First-principles data

intermetallic MnCoZn6 (space group #225) by DFT-r2SCAN -> density of states within about 0.2 eV of the Fermi energy 0.572 states/eV per atom, electron spin polarization in an energy window around E_F -45.88 %, maximum site-projected spin moment 3.208 μB
tungsten palladium nickel germanide (WPd2NiGe2) (space group #115) by DFT-r2SCAN -> cell length a 3.637 Å, c lattice constant 6.757 Å, crystallographic density D_x 11.16 g/cm³, average nearest-neighbour interatomic distance 2.487 Å, shortest center-to-vertex distance in the Ni coordination polyhedron 2.544 Å, longest center-to-vertex distance in the Ni coordination polyhedron 2.572 Å
C6CoCs2N6Na (space group #225) by DFT-HSE06 -> crystallographic density D_x 2.543 g/cm³, average nearest-neighbour interatomic distance 1.627 Å, cell length a 10.96 Å, mean distance d_avg of the 6 nearest atoms from the Na site 2.445 Å
CaGeO8S2 (space group #166) by HSE12s -> theoretical E_g^dir 5.394 eV
TaTe3Se (space group Ama2) by DFT-r2SCAN -> crystallographic density D_x 7.515 g/cm³, average nearest-neighbour interatomic distance 2.805 Å, cell length a 6.782 Å, unit cell dimension b 9.327 Å, c lattice constant 8.981 Å, mean distance d_avg of the 8 nearest atoms from the Ta site 2.835 Å
lanthanum silver gold oxide (La2AgAuO4) (space group #2), -1% uniaxial deformation along [010] by DFT-HSE06 -> cell length a 3.862 Å, unit cell dimension b 4.395 Å, c lattice constant 8.608 Å, crystallographic density D_x 7.360 g/cm³, average nearest-neighbour interatomic distance 2.217 Å, shortest center-to-vertex distance in the O coordination polyhedron 2.020 Å
tantalum tin carbide (Ta3SnC4) (space group #6) by PET-OMat-S (machine-learned potential) -> formation enthalpy 0.52 eV/atom
RuRh4Ni5 (space group P3m1) by PET-OMat-S (machine-learned potential) -> formation enthalpy 0.09 eV/atom
Al2Au3GaHf3Zn3 (space group #2) by DFT-HSE06 -> atomic volume 17.2 Å³/atom
intermetallic Pt4Al5In (space group #8) by DFT-r2SCAN -> cell length a 12.91 Å, unit cell dimension b 4.249 Å, c lattice constant 7.392 Å, crystallographic density D_x 10.29 g/cm³, average nearest-neighbour interatomic distance 2.551 Å, lattice angle β of the conventional cell 124.9 deg
intermetallic Ni4Cu5Sn3 (space group #156) by DFT-HSE06 -> density of states within about 0.4 eV of the Fermi energy 0.322 states/eV per atom
anatase TiO2 (space group I41/amd), -2% biaxial strain in the (001) plane by DFT-r2SCAN -> atomic volume 11.3 Å³/atom; vs experiment: unstrained TiO2 (I41/amd): volume = 11.36 Å³/atom (diffraction)
intermetallic Co2Ru4Ni6Cu3 (space group #12), -2.25% axial strain along [010] at fixed cross-section by DFT-HSE06 (remark: doubtful: the run may have ended in a false, metastable or unconverged electronic or spin state) -> net magnetization 0.69 μ_B/atom
In3SbAs2 (space group Imm2) by DFT (LDA) -> atomic volume 29.8 Å³/atom
intermetallic Ti2FeCo9 (space group #123) by PET-OMat-S (machine-learned potential) -> atomic volume 11.4 Å³/atom
HgSeTeZn (space group #156) by DFT-r2SCAN -> atomic volume 28.9 Å³/atom